Calculated properties

PET-MAD-S 1.6 (machine-learned potential) predicts that PbHgS2 (No. 123) has a lowest optical phonon at the zone centre (negative if imaginary) of 25.29 cm⁻¹. PBEsol gives Ni (Fm-3m) (remark: doubtful) a bulk modulus of 225 GPa. In the lab, Ni (Fm-3m) shows a bulk modulus of 180 GPa (fcc, approximate value). PBEsol gives ordered Ge0.5Si0.5O2 (No. 82) (+2% [001] uniaxial strain, lateral dimensions fixed) a theoretical smallest direct gap of 4.721 eV. PBE gives ordered Hf0.5Ti0.5Ge (No. 51) (remark: doubtful) a volume of 17.9 Å³/atom. GFN1-xTB (tight binding) predicts that PbSn2Si5 (No. 35) (-1% isotropic strain within the (001) plane) has a volume of 25.4 Å³/atom. PET-OMAD-S (machine-learned potential) gives a nanosheet of Hf3S5Se a mean in-plane Young's modulus of the sheet of 69.09 N/m. PBE gives Ni3ErP2 (No. 191) a volume of 13.5 Å³/atom. PBEsol gives ordered Sc0.5Al0.5N (No. 123) an elastic constant C33 of 405.0 GPa and an elastic constant C44 of 201.4 GPa. r²SCAN+D4 gives AlBAs2 (No. 160) a theoretical band gap of 0.81 eV. LDA gives GaIrCu2 (No. 225) (at a pressure of 5 GPa) a density of states within about 0.2 eV of the Fermi level of 0.439 states/eV per atom and a mean Fermi velocity of 6.945 10⁵ m/s. PBE gives ordered Na0.5Li0.5I3O8 (No. 81) a volume of 16.4 Å³/atom. PET-OMAD-S (machine-learned potential) predicts that ordered In0.8Al0.2P0.4As0.6 (No. 160) has a volume of 26.0 Å³/atom. GFN1-xTB (tight binding) predicts that β-Si3N4 (at a pressure of 5 GPa) has a volume of 11.1 Å³/atom. In experiments on Si3N4 (P63/m) at ambient pressure, the volume is 10.40 Å³/atom (295 K, diffraction). PBEsol gives NiPt5Ge3Si (No. 38) (-3% [100] uniaxial strain, lateral dimensions fixed) a mean distance to the nearest neighbour of 2.430 Å, a shortest distance from Ge to its first shell of neighbours of 2.424 Å and a longest distance from Ge to its first shell of neighbours of 2.616 Å. PBE gives MoW2O9 (No. 65) (at a pressure of 2.5 GPa) a lattice constant a of 7.421 Å, a lattice constant b of 12.82 Å, a lattice constant c of 3.814 Å, a density of 5.559 g/cm³, a mean distance to the nearest neighbour of 1.907 Å and a shortest distance from W to its first shell of neighbours of 1.907 Å. optB88-vdW gives InHgPt (No. 156) (ordered P3m1 structure with 67% unlike-atom pairs) a volume of 23.2 Å³/atom. LDA predicts that ordered ZrGe0.5Si0.5O4 (No. 82) (under uniaxial strain of -2% in the [100] direction) has a volume of 9.8 Å³/atom. PBEsol gives Au2P3 (No. 12) (under uniaxial strain of +1.6% in the [010] direction) a lattice constant a of 5.846 Å, a lattice constant b of 14.77 Å, a lattice constant c of 4.632 Å, a density of 8.598 g/cm³, a mean distance to the nearest neighbour of 2.267 Å and a shortest distance from Au to its first shell of neighbours of 2.348 Å. Experimentally, Au2P3 (C2/m) has a = 5.863, b = 14.439, c = 4.674 Å (X-ray diffraction, on the paper's own axes). PBE predicts that Sn2Cu2AuPd (No. 63) has an energy of formation of -0.18 eV/atom. GFN1-xTB (tight binding) gives SnGeSi (No. 8) a volume of 25.8 Å³/atom. GFN1-xTB (tight binding) gives ordered AlP0.5As0.5 (No. 160) an elastic constant C44 of 29.40 GPa, a Poisson's ratio (Hill average) of 0.290, a Vickers hardness (empirical estimate) of 5.069 GPa, a longitudinal speed of sound in a polycrystal of 6.056 km/s, a transverse speed of sound in a polycrystal of 3.294 km/s and an elastic Debye temperature of 393.8 K. GW (G0W0@PBE) predicts that MgO (+3% biaxial strain parallel to (111), zero out-of-plane strain) has a theoretical smallest direct gap of 6.347 eV. Experimentally, unstrained MgO (rock-salt, Fm-3m) has a band gap of 8.0 eV (approximate value). rSCAN predicts that In2S2Te (No. 139) (remark: doubtful: it includes the strain energy of another functional's geometry) has an energy of formation of -0.15 eV/atom. PBEsol predicts that LiBSiO4 (No. 82) has a static permittivity of 6.2. PBEsol predicts that cubic antiperovskite PbCa3O has a volume of 22.1 Å³/atom. Measurements on PbCa3O (Pm-3m) find a volume of 22.77 Å³/atom (diffraction). PBE+D3(BJ) gives SnVSe4 (No. 164) (+2% [11-20] uniaxial strain, lateral dimensions fixed) a net moment of 0.19 μB/atom. PBEsol predicts that wurtzite CdSe (No. 186) has a volume of 28.0 Å³/atom. In experiments on CdSe (P63mc), the volume is 28.05 Å³/atom (diffraction). rev-vdW-DF2 gives Sn3TiS8 (No. 6) an energy of formation of -0.71 eV/atom. r2SCAN gives ordered Na0.5Li0.5ScHf2O6 (No. 6) a mean electron mass of 1.73 m_e. r2SCAN predicts that SnLiMg (No. 216) has a lowest optical phonon at the zone centre (negative if imaginary) of 152.8 cm⁻¹. PBE predicts that NaLaRuTaO6 (F-43m) (remark: doubtful) has a density of states within about 0.2 eV of the Fermi level of 0.329 states/eV per atom, a spin polarisation near the Fermi level of -59.87 % and a largest spin moment on one atom of 0.683 μB. MACE-MPA-0+D3(BJ) (machine-learned potential) gives SnSi2O6 (No. 5) an energy of formation of -2.51 eV/atom.